Computed values

Lu2MnCo2 (space group Immm, No. 71) | r2SCAN meta-GGA | V/N 17.5 Å³ per atom
SnNbO4 (space group C2/c, No. 15) | r2SCAN meta-GGA | V/N 12.8 Å³ per atom
Ba2BiFeS5 (space group Pnma, No. 62) | r²SCANh | V/N 27.2 Å³ per atom [experiment: volume = 26.52 Å³/atom (293 K, diffraction)]
Ag2InBS4 (space group I-4, No. 82) | HSEsol | V/N 19.6 Å³ per atom
Co3Ga (space group Fm-3m, No. 225) | r2SCAN meta-GGA | V/N 11.4 Å³ per atom
AgHg8Cd7Se8S8 (space group P1, No. 1) | r²SCAN+rVV10 | V/N 26.7 Å³ per atom
ScMg2Pt (space group Cmcm, No. 63) | r2SCAN meta-GGA | V/N 19.9 Å³ per atom
Na2Sn4O9 (space group P-3c1, No. 165) | HSE06 hybrid DFT | V/N 12.3 Å³ per atom
Y5Ag2Bi (space group I4/mcm) | r²SCAN+rVV10 | V/N 27.1 Å³ per atom
TiNbSbO6 (space group P-1, No. 2) | r²SCAN+U | V/N 12.3 Å³ per atom
ordered Mg0.875Zn0.125Ni2O4 (space group I-42m, No. 121) | r²SCAN+U | V/N 9.9 Å³ per atom
Y4CuTe (space group Pnma, No. 62) | r²SCAN+rVV10 | V/N 26.4 Å³ per atom